First-principles data

With PW91, we obtain for rock-salt LaS (space group Fm-3m) (remark: without LO-TO splitting) a maximum zone-center phonon frequency (no LO-TO splitting) of 253 cm⁻¹.
With LAK, we obtain for MnFe2Ni9 (space group Cmmm) (+3% biaxial strain in the (100) plane) a net magnetization of 1.4 Bohr magnetons per atom.
With PBEsol, we obtain for rhombohedral barium calcium fluoride (BaCaF4) (space group R-3m) an average volume per atom of 16 Å³/atom.
With PBEsol, we obtain for monoclinic diniobium pentoxide (Nb2O5) (space group P2/m) a ΔE (vs. I4/mmm phase) of -122.2 meV/atom.
Calculations on PbGe2C (space group P-6m2) with r²SCAN yield a DOS within ~0.2 eV of E_F of 0.094 states/eV per atom.
Calculations on monoclinic Ge3SnO8 (space group C2/m) with r²SCAN yield a reciprocal of the direction-averaged inverse hole effective mass of 1.353 m0.
Calculations on fcc copper (+1.6% uniaxial deformation along [110]) with GFN1-xTB (tight binding) yield an average volume per atom of 14 Å³/atom. As measured, unstrained Cu (Fm-3m) has a volume of 11.81 Å³/atom (diffraction).
With HSE06, we obtain for monoclinic Ge2SiN4 (space group Cc) (-2% uniaxial deformation along [010]) a computed minimum direct band gap of 4.387 eV.
With SCAN, we obtain for tetragonal perovskite monostrontium ruthenate (space group I4/mcm) a net magnetization of 0.0 Bohr magnetons per atom. In the lab, SrRuO3 (orthorhombic distorted perovskite (GdFeO3 type), Pnma) shows a saturation moment per atom of 0.28 μB (high-field magnetization).
With PBE, we obtain for rhombohedral Li-Au-In-Sn compound Li4AuInSn2 (space group R-3m) a unit-cell parameter a of 4.697 angstrom, a unit-cell parameter c of 23.05 angstrom, a crystal density of 6.528 g/cm³ and an average nearest-neighbor distance of 2.795 angstrom.
Calculations on W2SeTe3 (space group P3m1) (-2.4% biaxial strain in the (0001) plane) with PBE yield a computed minimum direct band gap of 1.118 eV.
With PBE, we obtain for hexagonal calcium monotelluride (CaTe) (space group P6_3/mmc) a computed electronic band gap of 1.9 eV. When CaTe (Fm-3m) is measured, the optical gap is 4.1 eV.
Calculations on orthorhombic W-Mo compound WMo2 (space group Fmmm) (+3% uniaxial deformation along [001]) with EAM (force field) yield an average volume per atom of 16 Å³/atom.
With PBEsol, we obtain for tetragonal lead zirconium oxide (Pb3Zr2O7) (space group I4/mmm) a unit-cell parameter a of 4.139 angstrom, a unit-cell parameter c of 20.93 angstrom, a crystal density of 8.482 g/cm³ and an average nearest-neighbor distance of 2.189 angstrom.
Calculations on ScInAlN3 (space group Imm2) (-0.5% uniaxial strain along [001]) with PBE yield an average volume per atom of 11 Å³/atom.
Calculations on monoclinic Ni-Al compound Ni3Al4 (space group C2/m) (-2% uniaxial deformation along [010]) with PBEsol yield a DOS within ~0.2 eV of E_F of 0.479 states/eV per atom, an elastic strain energy of 1.322 meV/atom and a longitudinal stress in uniaxial tension (+) or compression (−) of -1.754 GPa.
Calculations on Ga2AlP3 (space group I-4m2) with GFN1-xTB (tight binding) yield an E − E(C222 ordering) of 5.262 meV/atom.
With PET-OMat-S (machine-learned potential), we obtain for La3FeAl2O9 (space group P4/mmm) (+2.4% biaxial strain in the (001) plane, other dimensions held) an elastic strain energy of 10.28 meV/atom and an average in-plane stress (tensile positive) of 5.685 GPa.
Calculations on trigonal In2PSb (space group P3m1) with PBE+D3(BJ) yield an E_f of -0.1 eV/atom.
Calculations on hexagonal tungsten rhenium sulfide (WReS4) (space group P-6m2) with LDA (VWN) yield a net magnetization of 0.0 Bohr magnetons per atom.
With GFN1-xTB (tight binding), we obtain for a nanosheet of zirconium disulphide (ZrS2) (uniaxially strained by +1.5% along a shortest lattice vector) a computed electronic band gap of 1.1 eV.
With PBE, we obtain for monoclinic In2PAs (space group C2) a lowest zone-center optical phonon frequency (negative if imaginary) of 51.97 cm⁻¹.
With PBEsol, we obtain for monoclinic Ge6SSe3Te2 (space group Pm) an average Ge-site bond length (6 nearest neighbors) of 2.846 angstrom.
Calculations on tetragonal tin copper oxide (SnCuO2) (space group P4mm) with PBE+D3(BJ) (remark: without LO-TO splitting) yield a maximum zone-center phonon frequency (no LO-TO splitting) of 517 cm⁻¹.